Simulation summary

r²SCAN+rVV10 predicts that Cr5 Fr1 Te8 (No. 12) has a volume of 27.7 Å^3/atom.
DFT (r2SCAN) predicts that Al3 Pd2 Yb1 (No. 191) has a volume of 17.6 Å^3/atom. Experiment gives Al3 Pd2 Yb1 (P6/mmm) a volume of 17.49 Å³/atom (90 K, diffraction).
DFT (r2SCAN) predicts that B6 Nb2 Ti2 V1 (No. 65) has a volume of 10.1 Å^3/atom.
r²SCAN+rVV10 predicts that Bi2 In1 Rb3 (No. 72) has a volume of 44.7 Å^3/atom.
r²SCAN+rVV10 predicts that Ac3 Bi1 Rb4 S8 (No. 166) has a volume of 31.4 Å^3/atom.
DFT (r2SCAN) gives As4 Cu1 Pd3 Sr2 (No. 115) a volume of 19.7 Å^3/atom.
DFT (r2SCAN) predicts that As1 Gd2 Li1 S2 (No. 71) has a volume of 23.5 Å^3/atom.
DFT (r2SCAN) predicts that hanawaltite (Hg7O3Cl2) has a volume of 22.7 Å^3/atom. When Hg7O3Cl2 (Pbcm) is measured, the volume is 22.02 Å³/atom (diffraction).
DFT (r2SCAN) predicts that I1 K1 O6 Pb2 (No. 14) has a volume of 16.2 Å^3/atom.
r²SCAN+rVV10 gives Cl4 Re1 S1 Te1 (No. 82) a volume of 27.3 Å^3/atom.
DFT (r2SCAN) gives Pd4 Ti1 Zn3 (No. 51) a volume of 14.3 Å^3/atom.
DFT (r2SCAN) predicts that Bi1 Ga2 La8 (No. 12) has a volume of 31.6 Å^3/atom.